Computed values

15R-SZn, (0001) plane strained biaxially by +1.5% | HSE06 (remark: doubtful: a label or description may not fit the structure that was computed) | calculated direct gap E_g,dir 3.328 eV; vs observed: unstrained SZn (sphalerite, F-43m): band gap 3.6 eV (at Γ)
Al₃Ga₂N₅ (#160), external pressure of 6 GPa | HSE06 | calculated direct gap E_g,dir 4.422 eV; vs observed: Al0.6Ga0.4N (alloy, wurtzite, P63mc): band gap 4.72 eV (film, 295 K, optical transmission)
Al₂GaInN₄ (#111), +2% biaxial strain in (001), no Poisson relaxation | DSH | calculated direct gap E_g,dir 3.216 eV
Cd₂MgO₃ (#164) | PBEsol+D3(BJ) | calculated direct gap E_g,dir 0.620 eV
InNa₂PS₄ (#121) | HSE06 | calculated direct gap E_g,dir 3.223 eV | orientationally averaged effective hole mass (harmonic average) 1.285 m0
Br₆LiRb₂Rh (#164), under uniaxial strain of +3% in the [112̄0] direction, other dimensions fixed | r2SCAN | calculated direct gap E_g,dir 1.803 eV
AuLaSe₂ (#58) | r2SCAN | calculated direct gap E_g,dir 1.934 eV
pyrite-type GeO₂ | HISS | calculated direct gap E_g,dir 4.373 eV; vs observed: GeO2 (rutile, P42/mnm): band gap 4.68 eV